Computed values

Within PBE0, zincblende BSb (structure from r2SCAN relaxation) is found to have a theoretical least direct gap of 4.13 eV. Within LAK, K3Cu3Th2S7 [Cmcm, #63] (structure from r2SCAN relaxation) is found to have a theoretical least direct gap of 1.75 eV. In the lab, K3Cu3Th2S7 (Cmcm) shows an optical gap of 2.49 eV (at an unstated temperature, by optical spectroscopy). monoclinic NiP2 [C2/c] (on the r2SCAN structure) was studied in PBE0, where its theoretical least direct gap equals 2.10 eV. When it is measured, the band gap is 0.5 eV (monoclinic, polycrystal, thermal gap, extrapolated to 0 K, resistivity versus temperature). Within HISS, ordered In0.5Al0.5P [I-42d, #122] (structure from r2SCAN relaxation) is found to have a theoretical least direct gap of 2.63 eV. When In0.5Al0.5P (alloy, F-43m) is measured, the smallest direct gap is 2.69 eV (film, 5 K). Within B3LYP, cotunnite-type SnCl2 [Pnma] (remark: it relaxed far from the starting structure) is found to have a theoretical least direct gap of 4.39 eV. In the lab, SnCl2 (Pnma) shows a band gap of 3.9 eV. Within HSE06+D3, OsO4 [C2/c, #15] is found to have a theoretical least direct gap of 4.98 eV. Within HSE06, corrected for spin-orbit coupling, CsTmZnTe3 [Cmcm, #63] (remark: 4f levels left out) is found to have a theoretical least direct gap of 1.91 eV. Within r²SCAN0, hexagonal LiIO3 is found to have a theoretical least direct gap of 6.61 eV. Tl2TeI6 [P21/c] (on the r2SCAN+rVV10 structure) was studied in HSE06, where its theoretical least direct gap equals 2.16 eV. When Tl2TeI6 (P21/c) is measured, the optical gap is 1.47 eV (optical). Within HSEsol, CsLu7S11 [Cmce, #64] is found to have a theoretical least direct gap of 2.79 eV. Within G₀W₀@PBE, CdSnP2 chalcopyrite (based on the r²SCAN-rVV10 crystal structure) is found to have a theoretical least direct gap of 0.93 eV. In experiments on it, the band gap is 1.23 eV (77 K, direct, A transition, photoluminescence). Within HSE06, corrected for spin-orbit coupling, cubic AlSb is found to have a theoretical least direct gap of 2.04 eV. When AlSb (F-43m) is measured, the smallest direct gap is 2.2 eV.